Calculated properties

With GGA-PBEsol, we obtain for Zr6Si2BC in C2/m (1 + 1 superlattice) a volume of 17.2 Å³/atom.
Calculations on ordered ZrTe$_{0.5}$Se$_{0.5}$ in Pmc2$_{1}$ with r²SCAN yield a volume of 22.9 Å³/atom.
With BEEF-vdW, we obtain for Nb3TaTiMo2 in R-3m (2 + 2 superlattice) a volume of 17.3 Å³/atom.
Calculations on ordered ZnSe$_{0.5}$S$_{0.5}$ in P3m1 ((4,4) superlattice) with r²SCAN yield a volume of 21.1 Å³/atom.
With SevenNet-0 (machine-learned potential), we obtain for WNiRh in C2/m ((2,2) superlattice) a volume of 13.8 Å³/atom.
With GGA-PBEsol, we obtain for phi-AgIn$_{2}$ in I4/mcm a volume of 21.8 Å³/atom. In experiments on AgIn2 (I4/mcm), the volume is 22.17 Å³/atom (diffraction).
With vdW-DF3-opt1, we obtain for SrCaGe2N2 in P4mm (1 + 1 superlattice) a volume of 17.0 Å³/atom.
Calculations on ZnCdGa2O5 in R3m (2 + 2 superlattice) with GGA-PBEsol yield a volume of 11.8 Å³/atom.